| Crystal | Space group | Functional | Calculated least direct gap [eV] | experimental value |
|---|---|---|---|---|
| rutile FeO2 | - | r2SCAN+U | 1.39 | - |
| RbGa(HPO3)2 | P-3m1 | DFT (r2SCAN) | 4.96 | - |
| ZrBr4 | Pca21 | hybrid DFT (HSE06) | 3.86 | - |
| cubic perovskite RbSrCl3 | - | hybrid DFT (HSE06) | 6.17 | - |
| BaCaSbH | P4/nmm | hybrid DFT (HSE06) | 1.19 | - |
| Li2WO4 | I-42d | hybrid DFT (HSE06) | 6.55 | - |
| KNa2BaH5 | C2 | hybrid DFT (HSE06) | 4.37 | - |
| Ca2CdAs2 | Cmc21 | hybrid DFT (HSE06) | 1.58 | band gap 1.0 eV (UV/vis absorption) |